DFT results

Formula & Symmetry & System & Method & Result & experiment \\
\hline
RhCo$_{2}$ & C2/m & -3% uniaxial strain along [010] & DFT-PBEsol & unit-cell parameter a 13.21 Å; length of lattice vector b 2.491 Å; lattice parameter c 4.419 Å; ρ 10.68 g/cc; average nearest-neighbor distance ⟨d$_{NN}$⟩ 2.466 Å; distance from rhodium to the closest atom in its first coordination shell 2.491 Å & - \\
gold & - & at 8 GPa & EAM (force field) & volume per atom 17.1 Å³ per atom & Au (Fm-3m) at ambient pressure: volume = 16.88 Å³/atom (293 K, diffraction) \\